Calculated properties

Compound & Space group & Case & Theory & Remark & Result & observed \\
\hline
LiF & - & pressurized to 1.5 GPa & HSE06@PBE & - & calculated Eg^dir 11.55 eV & LiF (Fm-3m) at ambient pressure: band gap 14.2 eV (bulk) \\
BeCuS2 & P-4m2, no. 115 & - & DFT (LDA) & - & ΔEf -0.71 eV atom⁻¹ & - \\
Ti2MoAl5 & P4/mmm, no. 123 & - & DFT-PBEsol & - & lowest zone-centre optic mode frequency (negative when imaginary) 140.3 cm⁻¹; basal-plane resistivity due to electron-phonon scattering at room temperature 35.79 μΩ cm; e-ph resistivity at room temperature (I ∥ c) 72.51 μΩ cm; 300 K electron mean free path 4.496 nm & - \\
ZrNbSi & P3m1, no. 156 & - & DFT-PBEsol & - & bulk modulus B 128 GPa & - \\
LaB6 & Pm-3m & - & DFT-PBEsol & - & electronic density of states near the Fermi level (within about 0.2 eV) 0.128 states/eV per atom; arithmetic mean of the Voigt and Reuss shear moduli 134.1 GPa; isotropic Young's modulus in the Voigt–Reuss–Hill (VRH) scheme 322.5 GPa; elastic modulus C11 489.5 GPa; elastic modulus C12 26.37 GPa; elastic modulus C44 91.46 GPa & Young's modulus 400 GPa, C11 453 GPa, C12 18 GPa (single crystal, 200 K, ultrasonic), C44 90.1 GPa (single crystal, 300 K, sound velocity) \\
ScAlGaN3 & P3m1, no. 156 & - & DFT (LDA) & - & harmonic average of the effective mass of holes over crystal directions 0.689 m₀ & - \\
BN & F-43m, no. 216 & (111) biaxial strain, ε = -0.5% & DFT-r2SCAN & - & volume per atom 5.8 A^3/atom & unstrained BN (F-43m): volume 5.91 Å³/atom (diffraction) \\
rock-salt ZrC & Fm-3m & +2.25% biaxial strain in the (001) plane, other dimensions held & PET-OMAD-S (machine-learned potential) & - & ΔE vs. the undeformed cell 22.82 meV per atom; mean biaxial stress (tension positive) 11.73 GPa & - \\
Ge3Si & P-4m2, no. 115 & - & DFT-PBEsol & - & arithmetic mean of the Voigt and Reuss shear moduli 53.22 GPa; isotropic Young's modulus in the Voigt–Reuss–Hill (VRH) scheme 129.0 GPa; elastic modulus C11 153.5 GPa; elastic modulus C12 22.61 GPa; elastic modulus C13 48.39 GPa & - \\
TaAl3 & P4/mmm, no. 123 & - & DFT-r2SCAN & - & volume per atom 16.4 A^3/atom & TaAl3 (I4/mmm): volume 15.75 Å³/atom (293 K, diffraction) \\
rock-salt MgS & - & uniaxial strain ∥ [110]: -3% & DFT-PBEsol & - & longitudinal acoustic velocity (polycrystalline average) 7.649 km/s; polycrystalline transverse sound velocity 4.577 km/s; θD^el 585.5 K & - \\
Al & - & - & DFT-PBEsol & - & volume per atom 16.2 A^3/atom & volume 16.60 Å³/atom (diffraction) \\
B2 PdCa & - & - & DFT-PBEsol & - & crystal density 5.817 g/cm³; mean NN distance 3.006 Å; lattice parameter a 3.471 Å; mean distance d_avg of the 8 nearest atoms from the Ca site 3.006 Å & a = 3.518 Å (cP2) \\
ScAuSn & P6_3/mmc, no. 194 & - & DFT-PBEsol & without LO-TO splitting & highest-frequency Γ mode without LO–TO splitting 244 cm⁻¹ & - \\
Ga3P2Sb & I-4m2 & - & DFT (LDA) & - & calculated Eg^dir 0.450 eV & Ga3P2Sb (alloy, F-43m): band gap 1.65 eV (film) \\
defect chalcopyrite ZnGa2Te4 & I-4 & - & DFT-PBEsol & - & calculated band-gap energy 0.93 eV & band gap 1.35 eV (defect chalcopyrite, 298 K, structure assignment uncertain) \\